Computed values

intermetallic Ni2Fe3 (Immm)
functional: HSE06 hybrid DFT
remark: doubtful: it relaxed to a cell whose proportions differ from the given one's by over 8%
V/N: 12.0 A^3/atom

YInS2 (R-3m)
functional: r2SCAN meta-GGA
electron effective mass m*: 1.06 m₀

intermetallic Sc3Cu2Sn3 (P-62m)
functional: r2SCAN meta-GGA
V/N: 20.2 A^3/atom

Zn4SSe2Te (I-4)
functional: PET-OMat-S (machine-learned potential)
single-crystal elastic constant C44: 36.34 GPa
Voigt-Reuss-Hill Poisson ratio ν_VRH: 0.288
longitudinal acoustic velocity (polycrystalline average): 4.245 km s⁻¹
isotropic aggregate V_S: 2.318 km s⁻¹
Debye temperature from elastic wave velocities: 266.4 K

intermetallic Ca2CuIn (P4/mmm)
functional: r2SCAN meta-GGA
V/N: 25.2 A^3/atom

Ba4 O1 Te3 (Pm-3m)
functional: DFT (PBEsol)
V/N: 38.1 A^3/atom

K2MoF5 (P4/mmm)
functional: TASK
remark: not the ground state; doubtful
electron effective mass m*: 0.79 m₀

rhombohedral BaTiO3
functional: PBEsol+U
remark: doubtful
V/N: 12.8 A^3/atom
experiment: volume = 12.84 Å³/atom (diffraction)